DFT results

rubidium praseodymium selenide (RbPrSe$_{2}$) in R$\bar{3}$m by r2SCAN+rVV10 → volume 32.7 A^3/atom [measured: volume 32.34 Å³/atom (153 K, diffraction)]
LaSbTe in Pnma by r2SCAN+rVV10 → volume 31.3 A^3/atom
RbHSO3 in R3m by rev-vdW-DF2 → volume 15.0 A^3/atom
beryllium cobalt oxide (BeCoO$_{3}$) in R3m by r2SCAN → volume 8.8 A^3/atom
Be$_{2}$NbSi$_{2}$N$_{5}$ in P3m1 by r2SCAN → volume 9.4 A^3/atom
lanthanum molybdenum oxide (La$_{2}$MoO$_{6}$) in P$\bar{3}$ by r2SCAN → volume 12.6 A^3/atom [measured: La2MoO6 (I-42m): volume 14.85 Å³/atom (diffraction)]
thallium cobalt palladium chloride (Tl$_{2}$CoPdCl$_{6}$) in P4/mmm by r2SCAN+U+rVV10 → volume 23.4 A^3/atom
thorium phosphide (ThP$_{2}$) in Pnma by r2SCAN → volume 22.0 A^3/atom
radium thorium bromide (RaThBr$_{6}$) in Cmme by r2SCAN+rVV10 → volume 34.2 A^3/atom
Ca$_{2}$Pt intermetallic in Pnnm by PBE → volume 31.8 A^3/atom
potassium nickel aluminum fluoride (KNiAlF$_{6}$) in Imma by r2SCAN+U → volume 13.6 A^3/atom
lanthanum manganese antimonide (LaMnSb) in P4/nmm by r2SCAN → volume 25.9 A^3/atom
KCuPtS3 in Cmcm by PBE → volume 21.3 A^3/atom
Li3Ti3Cl14 in P1 by r2SCAN+rVV10 → volume 23.6 A^3/atom
Sr$_{2}$MgBi$_{2}$ intermetallic in Cmc2$_{1}$ by r2SCAN+rVV10 → volume 35.2 A^3/atom
sodium lutetium fluoride (Na$_{3}$LuF$_{6}$) in R$\bar{3}$ by r2SCAN → volume 14.7 A^3/atom
Cr(OH)2 in I4122 by r2SCAN → volume 10.0 A^3/atom
hafnium osmium telluride (Hf$_{2}$OsTe$_{2}$) in R3m by r2SCAN+rVV10 → volume 25.8 A^3/atom
ScPt$_{2}$Ga intermetallic in Fm$\bar{3}$m, spin-paired calculation by r2SCAN → volume 16.1 A^3/atom
potassium bismuth fluoride (K$_{3}$BiF$_{6}$) in R3 by HSE06 → volume 20.4 A^3/atom
tin arsenide (Sn$_{4}$As$_{3}$) in R$\bar{3}$m by PBE → volume 26.1 A^3/atom [measured: volume 24.76 Å³/atom (diffraction)]
osmium monoboride (OsB) in P6$_{3}$/mmc by r2SCAN → volume 10.3 A^3/atom
CuSe2Cl in I212121 by r2SCAN+rVV10 → volume 24.4 A^3/atom
potassium palladium chloride (K$_{10}$Pd$_{5}$Cl$_{24}$) in P4mm by HSEsol → volume 27.4 A^3/atom
matlockite-type BaClF in P4/nmm by HSE06 → volume 23.6 A^3/atom [measured: volume 23.25 Å³/atom (diffraction)]
RaAg$_{3}$(PO$_{4}$)$_{2}$ in C2/m by r2SCAN → volume 14.0 A^3/atom
lanthanum ruthenium rhodium germanide (La$_{2}$RuRhGe$_{2}$) in P$\bar{4}$m2 by r2SCAN → volume 22.1 A^3/atom
fcc scandium dihydride by PBE → volume 9.1 A^3/atom [measured: volume 9.12 Å³/atom (diffraction)]
AgClF in Pmmn by r2SCAN+rVV10 → volume 20.4 A^3/atom
Be$_{3}$SiB$_{2}$ in Ia$\bar{3}$ by r2SCAN+rVV10 → volume 8.5 A^3/atom
Sr2AlSbO6 in I4/mmm by r2SCAN → volume 11.8 A^3/atom
Zr2Br3Cl3 in Pmmn by r2SCAN+rVV10 → volume 28.8 A^3/atom